Computed values

* tetragonal spinel copper(II) chromite: HSE calculated band gap 2.21 eV
* ordered Mg0.8Cd0.2Te (space group P3m1, trigonal): r2SCAN+rVV10 calculated density 4.18 g/cm³, formation energy ΔEcp relative to the most competing phases 1 meV atom⁻¹, cohesion energy 3.04 eV atom⁻¹
* Gd2NiRu3 (space group R-3m, rhombohedral): r²SCAN atomic volume 17.2 Å3/atom
* dilead trioxide (space group P21/c, monoclinic), compare: mixture: GGA-PBEsol V0 (PBEsol) 15.44 Å3/atom, PBEsol formation enthalpy ΔHf at 0 K -1.000 eV atom⁻¹; vs observed: volume = 15.28 Å³/atom (diffraction), formation enthalpy = -491.7 kJ/mol (298 K)
* Sr3Ga2N4 (space group Pnna, orthorhombic): an optimally tuned hybrid (PBE-based) tuned percentage of short-range HF exchange 17.4 %, spread of the Wannier function used for tuning 2.20 Å²
* Ag8HgCd15Al8S32 (space group I-4, tetragonal): r2SCANh calculated electronic band gap Eg with SOC included 2.37 eV, calculated density 4.46 g/cm³, formation energy ΔEcp relative to the most competing phases 1 meV atom⁻¹
* SrLaMgTaO6 (space group Pc, monoclinic): r²SCAN shear modulus 83 GPa, Young's modulus 210 GPa
* scandium(III) oxide (space group R-3c, rhombohedral): r²SCAN shear modulus 89 GPa, Young's modulus 231 GPa; vs observed: Sc2O3 (Ia-3): Young's modulus = 225 GPa (ceramic); Sc2O3 (cubic, Ia-3): shear modulus = 90 GPa (293 K)
* (103)-oriented Ta3Os2 surface (space group I4/mmm, tetragonal): r²SCAN surface energy 2.64 J m⁻²
* Zr3Al3N (space group Fd-3m, cubic): HSE calculated density 5.34 g/cm³, formation energy ΔEcp relative to the most competing phases 41 meV atom⁻¹
* W2Mo (space group Fmmm): r²SCAN shear modulus 150 GPa, Young's modulus 387 GPa
* (101)-oriented K2GeSe3 surface (space group P-1, triclinic): r²SCAN molecular CH4 adsorption energy (DFT, r2SCAN) -0.11 eV
* Na2SnO3 (space group Cmcm), no spin: r2SCAN+rVV10 calculated density 4.07 g/cm³, cohesion energy 4.17 eV atom⁻¹
* perovskite LaNiO3 (space group R-3c, rhombohedral): r²SCAN net spin moment 0.20 Bohr magnetons per atom
* CaNiAl4 (space group Cmcm): r²SCAN calculated density 3.28 g/cm³, formation energy ΔEcp relative to the most competing phases 25 meV atom⁻¹, cohesion energy 3.95 eV atom⁻¹, total density of states (TDOS) at EF 0.30 per eV per atom
* Sn3SiO5 (space group Cc, monoclinic), spin polarisation off: r²SCAN calculated density 5.24 g/cm³, cohesion energy 5.04 eV atom⁻¹
* cesium lead tribromide (space group Pnma, orthorhombic): HSE06+D3 calculated band gap 3.69 eV
* Y2BiO2 (space group I4/mmm): r2SCAN+rVV10 E_surf for the lowest-energy termination of the most easily formed face 0.99 J m⁻², work function of the most stable termination of the lowest-energy surface 3.54 eV
* YCr(BO3)2 (space group R-3, rhombohedral): r²SCAN calculated density 4.22 g/cm³, formation energy ΔEcp relative to the most competing phases 14 meV atom⁻¹, cohesion energy 6.64 eV atom⁻¹
* Bi2MgTe4 (space group R-3m, rhombohedral): HSE calculated Eg^dir 1.18 eV
* (114)-oriented ZrAl3-type Pd3In surface (space group I4/mmm, tetragonal): RPBE DFT (RPBE) adsorption energy for H* -0.42 eV
* PtIn31Te16Se32 (space group Cm, monoclinic): r2SCAN+rVV10 shear modulus 11 GPa, Young's modulus 28 GPa
* NaCu7Ga8O16 (space group C2/m, monoclinic): r2SCANh net spin moment 0.00 Bohr magnetons per atom
* Ti3Nb2B6 (space group Cmmm): r²SCAN shear modulus 213 GPa, Young's modulus 497 GPa
* NdNi2Si2 (space group I4/mmm, tetragonal): r²SCAN atomic volume 15.6 Å3/atom; vs observed: volume = 15.53 Å³/atom (diffraction)
* Dy2CdTe4 (space group Fd-3m, cubic): r²SCAN (remark: 4f moments left out) net spin moment 0.00 Bohr magnetons per atom
* Ga27As25N2 (space group P1, triclinic): HSE net spin moment 0.00 Bohr magnetons per atom
* SrFe2AsP (space group I4mm, tetragonal): r²SCAN bulk modulus B 63 GPa
* Na2AgP (space group Cmcm, orthorhombic): an optimally tuned hybrid (PBE-based, with a spin-orbit correction) calculated difference between the minimum direct gap and the fundamental gap with the optimally tuned hybrid functional 0.04 eV
* BiPt2O4 (space group P-1, triclinic): r²SCAN bulk modulus B 115 GPa
* rhodium diantimonide (space group P21/c, monoclinic): r2SCAN+rVV10 calculated Eg^dir 0.17 eV
* Sm16MoZn7Sb32 (space group I-42m): r2SCAN+rVV10 shear modulus 33 GPa, Young's modulus 84 GPa